First-principles data

crystal & symmetry & case & experiment & method & remark & result \\
\hline
InAuAs$_{2}$ & C2/m & neutral indium-on-arsenic antisite, 36-atom cell & - & HSE06 hybrid DFT & - & density of states within about 0.4 eV of the Fermi energy 0.221 states/eV per atom \\
6R-TaSe$_{2}$ & - & zirconium-on-tantalum substitution (site 1 of 2), 1 in 8 & - & optB88-vdW & doubtful: the cells may differ in a second way, such as a distortion that only some of them made, so their differences needn't come from the stated change & density of states within about 0.4 eV of the Fermi energy 0.503 states/eV per atom \\
In$_{4}$AlGaF$_{12}$ & C2/m & - & - & r2SCAN meta-GGA & - & crystallographic density D$_{x}$ 5.113 g/cm^3; average nearest-neighbor distance 1.907 angstrom; lattice parameter a 9.893 angstrom; unit cell dimension b 7.199 angstrom; cell length c 7.921 angstrom; lattice parameter β (conventional cell) 115.5 deg \\
SrCu$_{2}$Sn & R$\bar{3}$m & - & - & GGA-PBEsol & - & single-crystal elastic constant C13 18.42 GPa; single-crystal elastic constant C33 72.33 GPa; single-crystal elastic constant C44 18.44 GPa; polycrystalline Poisson's ratio ν (Hill average) 0.277; longitudinal sound velocity v$_{l}$ (polycrystalline) 3.902 km/s; aggregate shear-wave velocity V$_{S}$ 2.168 km/s \\
In$_{5}$Ga$_{3}$Sb$_{8}$ & P1 & tin-on-gallium substitution (site 3 of 3), 1 in 6 & - & SCAN+rVV10 & doubtful: it includes the strain energy of another functional's geometry & energy of substitution 0.61 eV \\
SnZnTe$_{2}$ & P6$_{3}$mc & sheet, 1 layer & - & HISS & doubtful & electron affinity χ 4.77 eV \\
Ti2CrMnO8 & Cm & - & - & r2SCAN meta-GGA & - & polycrystalline Poisson's ratio ν (Hill average) 0.326; longitudinal sound velocity v$_{l}$ (polycrystalline) 8.573 km/s; aggregate shear-wave velocity V$_{S}$ 4.358 km/s; Debye temperature Θ$_{D}$ from the average sound velocity 647.0 K \\
RbKCuAs & P21/m & - & - & r2SCAN meta-GGA & - & lattice parameter a 6.126 angstrom; unit cell dimension b 5.945 angstrom; cell length c 6.751 angstrom \\
TbAl$_{2}$Ge$_{2}$ & P$\bar{3}$m1 & - & volume = 20.72 Å³/atom (diffraction) & GGA-PBEsol & - & V/N 20.4 Å³ per atom \\
CsSnGaF$_{6}$ & P1 & neutral hydrogen interstitial, 27-atom cell, from the pure elements & - & r2SCAN meta-GGA & doubtful: it includes the strain energy of another functional's geometry & formation enthalpy 1.69 eV \\
GaAl$_{2}$PAs$_{2}$ & Immm & (001) surface plane, 11.3 Å film & - & GGA-PBEsol & - & density of states within about 0.2 eV of the Fermi energy 0.306 states/eV per atom \\
NpPd$_{2}$Ge$_{2}$ & I4/mmm & (100) surface plane, 4.1 Å film & - & GGA-PBEsol & - & average nearest-neighbor distance 2.548 angstrom; extent of the slab's atomic coordinates along the surface normal 2.639 angstrom; shortest interatomic contact 2.445 angstrom \\
Si$_{2}$As$_{2}$O & Cmc2$_{1}$ & - & - & HSE06 hybrid DFT & - & ΔE$_{f}$ -0.75 eV/atom \\
BaRu2O6 & Pbam & (100) surface, 9.0 Å film & - & HSE06 hybrid DFT & doubtful: it includes the strain energy of another functional's geometry & specific surface energy 0.63 J m-2 \\
GeSi2 & P2/m & neutral Ge vacancy (site 2 of 2), 48-atom cell, Ge-rich & - & DFT-LDA & doubtful: it includes the strain energy of another functional's geometry & formation enthalpy 3.56 eV \\
Sc$_{4}$AlSeS$_{2}$ & P2/m & - & - & HSE06 hybrid DFT & - & V/N 19.3 Å³ per atom \\
Hf$_{5}$In$_{2}$ & - & (100) film, about 13 Å thick ({211} on the underlying cubic axes) & - & r2SCAN meta-GGA & - & density of states within about 0.2 eV of the Fermi energy 1.032 states/eV per atom \\
Ge$_{3}$Si & Pmm2 & - & - & PET-MAD-S 1.6 (machine-learned potential) & - & V/N 22.1 Å³ per atom \\
Sc$_{2}$SnO$_{2}$ & I4/mmm & - & - & DFT-LDA & - & V/N 16.1 Å³ per atom \\
LiRh$_{4}$GaO$_{8}$ & F$\bar{4}$3m & neutral gallium-on-rhodium antisite, 56-atom cell, from the pure elements & - & PET-OMat-S (machine-learned potential) & - & formation enthalpy -2.96 eV \\
Hf2TiMoN2 & Amm2 & B substituting for N (next to 4 Hf, 1 Mo and 1 Ti), 1 in 8 & - & SevenNet-0 (machine-learned potential) & - & energy of substitution 2.30 eV \\
BaRh$_{2}$Ge$_{2}$ & I4/mmm & (101) surface plane, 11.8 Å film & - & BEEF-vdW & - & density of states within about 0.2 eV of the Fermi energy 0.607 states/eV per atom \\
In$_{7}$P$_{4}$Sb$_{3}$ & P1 & neutral antimony-on-phosphorus antisite (site 4 of 4), 28-atom cell, from the pure elements & - & vdW-DF-cx & - & formation enthalpy 0.31 eV \\
Rh$_{3}$Bi$_{2}$S$_{2}$ & I2$_{1}$3 & phosphorus-on-sulfur substitution, 1 in 8 & - & MS-PBEl & doubtful: it includes the strain energy of another functional's geometry & energy of substitution 0.22 eV \\
L21 TiRu$_{2}$Si & - & (110) surface plane, 14.7 Å film & - & HSE06 hybrid DFT & doubtful: it includes the strain energy of another functional's geometry & specific surface energy 2.97 J m-2 \\
ScRh$_{2}$PtB & P2/m & zinc-on-platinum substitution, 1 in 6 & - & HSE06 hybrid DFT & - & density of states within about 0.4 eV of the Fermi energy 0.156 states/eV per atom \\
WV$_{3}$Se$_{8}$ & Cm & - & - & r²SCAN+rVV10 & - & total magnetic moment per atom 0.22 μB/atom \\
Zr$_{4}$V$_{2}$C$_{3}$N$_{3}$ & P3m1 & neutral nitrogen vacancy (next to 6 V), 36-atom cell, from the pure elements & - & DFT-LDA & doubtful: it includes the strain energy of another functional's geometry & formation enthalpy 1.14 eV \\
La$_{6}$Rh$_{2}$CoAu & R3 & iridium-on-rhodium substitution (next to 1 Au and 6 La), 1 in 8 & - & vdW-DF-C09 & doubtful: it includes the strain energy of another functional's geometry & energy of substitution 0.07 eV \\
As2Se3 & C2/m & Ti substituting for As (3-fold site), 1 in 12 & - & HSE06 hybrid DFT & - & theoretical E$_{LUMO}$ − E$_{HOMO}$ 1.068 eV; net spin magnetic moment per cell 1 μB; maximum local spin moment 0.864 μB \\
Fe$_{2}$Co$_{3}$Pd & P3m1 & - & - & GGA-PBEsol & - & density of states within about 0.4 eV of the Fermi energy 1.243 states/eV per atom; spin polarization near E$_{F}$ -43.22 %; maximum local spin moment 2.607 μB \\
Ti$_{3}$Ni$_{4}$Zn & C2/m & - & - & MACE-MPA-0 (machine-learned potential) & - & V/N 13.3 Å³ per atom \\